Computed values

| compound | symmetry | system | functional | remark | result | experiment |
|---|---|---|---|---|---|---|
| Pt3Cd4 | No. 12 | - | optB86b-vdW | - | density of states at the Fermi level 0.417 states/eV per atom | - |
| γ-WO3 | - | - | LAK | doubtful: it includes the strain energy of another functional's geometry | formation energy -2.40 eV/atom | formation enthalpy = -842.9 kJ/mol |
| HfSnCl6 | No. 149 | at a pressure of 3 GPa | PBE+D3(BJ) | - | unit-cell parameter a 6.541 angstrom; cell parameter along the c axis 5.487 angstrom; calculated density 4.165 g/cm^3; mean nearest-neighbour (NN) spacing 2.484 angstrom; average Sn-site bond length (6 nearest neighbors) 2.757 angstrom | - |
| Sn2CGe | No. 156 | - | rev-vdW-DF2 | - | formation energy 0.50 eV/atom | - |
| LiGaS2 | No. 47 | same cell size and shape as LiAlS2 | DFT (PBE) | doubtful: so small a gap may close between the k-points | computed bandgap energy 0.05 eV | unstrained LiGaS2 (orthorhombic Pna21): band gap = 4.15 eV (single crystal, optical absorption) |
| AuTlTe2 | No. 119 | -2.25% (001) biaxial strain, out-of-plane dimension fixed | MACE-MPA-0 (machine-learned potential) | - | strain energy Es 5.257 meV/atom; average in-plane stress (tensile positive) -1.268 GPa | - |
| HfZrNb2N4 | No. 10 | ε_biax = -0.8% in the (001) plane | DFT (PBEsol) | - | unit-cell parameter a 5.394 angstrom; lattice constant b 3.125 angstrom; cell parameter along the c axis 5.489 angstrom; calculated density 9.726 g/cm^3; mean nearest-neighbour (NN) spacing 2.210 angstrom; min. Hf–1NN distance 2.202 angstrom | - |
| Ti2Pt2GeSi | No. 115 | ε_biax = +1.5% in the (001) plane | PET-OMat-S (machine-learned potential) | - | V/N 17.7 Å3/atom | - |
| HfTiGe2 | No. 51 | ε_biax = +2% in the (001) plane | PET-OMAD-S (machine-learned potential) | - | strain energy Es 9.142 meV/atom; average in-plane stress (tensile positive) 4.183 GPa | - |
| LiAsO3 | No. 167 | ε_biax = +1.5% in the (0001) plane | GLLB-SC | doubtful | orientationally averaged effective hole mass (harmonic average) 2.096 m0 | - |
| WC-type TaN | - | - | SCAN | - | V/N 10.7 Å3/atom | volume = 10.78 Å³/atom (diffraction) |
| MoSiC2 | No. 186 | +2% (10-10) biaxial strain, out-of-plane dimension fixed | AM05 | - | DOS within ~0.2 eV of EF 0.356 states/eV per atom | - |
| ScLaCrGa6 | No. 216 | - | PET-OMat-S (machine-learned potential) | - | polycrystalline shear modulus in the Voigt-Reuss-Hill approximation 13.88 GPa; Young's modulus (Voigt–Reuss–Hill average) 39.37 GPa; elastic stiffness coefficient c11 165.7 GPa; elastic stiffness coefficient c12 36.65 GPa; elastic stiffness coefficient c44 0.87 GPa | - |
| wurtzite CdS | P63mc | - | DFT (PBEsol) | - | V/N 24.9 Å3/atom | volume = 25.12 Å³/atom (diffraction) |
| ScNbGa2 | No. 123 | - | DFT (PBE) | - | DOS within ~0.2 eV of EF 0.677 states/eV per atom; mean magnitude of the group velocity on the Fermi surface 2.905 10⁵ m/s | - |
| PbGa2Te4 | - | nanosheet | DFT (PBEsol) | without LO-TO splitting | highest optical phonon frequency at Γ 187 cm⁻¹ | - |
| Ti2SiGe | No. 12 | ε_biax = -1.2% in the (010) plane | DFT (PBEsol) | - | V/N 14.7 Å3/atom | - |
| HfZrO4 | No. 115 | -2.25% (001) biaxial strain, out-of-plane dimension fixed | DFT (PBE) | - | softest optical mode frequency at q = 0 (negative if unstable) 111.5 cm⁻¹; orientationally averaged electronic relative permittivity εr,∞ 5.258 | - |
| zincblende InAs | - | uniaxially strained by +1.5% along [111], zero transverse strain | DFT (PBEsol) | - | strain energy Es 1.910 meV/atom; σ (uniaxial, tension positive) 1.480 GPa | - |
| TiAl3O6 | No. 146 | - | DFT (PBEsol) | - | formation energy -2.95 eV/atom | - |
| LiIn | No. 221 | - | rSCAN | doubtful: it includes the strain energy of another functional's geometry | structural energy difference relative to the Fd-3m form 20.71 meV/atom | - |
| MnFeNi2 | No. 119 | +3.6% (001) biaxial strain, out-of-plane dimension fixed | DFT (PBE) | not the ground state; doubtful | DOS within ~0.2 eV of EF 0.716 states/eV per atom; electron spin polarization in an energy window around EF -25.10 % | - |
| Cd2SeS | Pmn21 | +0.5% biaxial strain in the (001) plane | DFT (PBE) | doubtful | orientationally averaged effective hole mass (harmonic average) 0.226 m0 | - |
| BaSrTi2O6 | No. 225 | ε_biax = +2.4% in the (001) plane | DFT (PBE) | doubtful | orientationally averaged effective hole mass (harmonic average) 1.192 m0 | - |
| TaW2MoS8 | No. 25 | - | GFN1-xTB (tight binding) | without LO-TO splitting | highest optical phonon frequency at Γ 432 cm⁻¹ | - |
| MnFePtNi | No. 47 | under uniaxial strain of -1.5% in the [100] direction | DFT (LDA) | - | DOS within ~0.2 eV of EF 1.252 states/eV per atom; electron spin polarization in an energy window around EF -24.16 %; largest single-site spin moment (m_max) 3.052 μ_B | - |
| Mo3ZrNb2N6 | No. 156 | - | PET-OMat-S (machine-learned potential) | without LO-TO splitting | highest optical phonon frequency at Γ 607 cm⁻¹ | - |
| B2 CuZr | - | under uniaxial strain of -1% in the [110] direction | revPBE | - | DOS within ~0.2 eV of EF 1.392 states/eV per atom; mean magnitude of the group velocity on the Fermi surface 2.942 10⁵ m/s | - |
| Ga4SbAs2P | P-42m | +1% biaxial strain in the (001) plane | PET-OMAD-S (machine-learned potential) | - | V/N 23.6 Å3/atom | - |
| Ba2CoVO6 | No. 25 | - | DFT (PBEsol) | - | V/N 12.3 Å3/atom | - |
| Cs2PtC2 | P-3m1 | -2.25% biaxial strain in the (10-10) plane | PET-OMat-S (machine-learned potential) | - | V/N 29.3 Å3/atom | unstrained Cs2PtC2 (P-3m1): volume = 28.71 Å³/atom (diffraction) |
| NbCo2Pt | P4/mmm | - | DFT (PBEsol) | - | softest optical mode frequency at q = 0 (negative if unstable) 130.9 cm⁻¹ | - |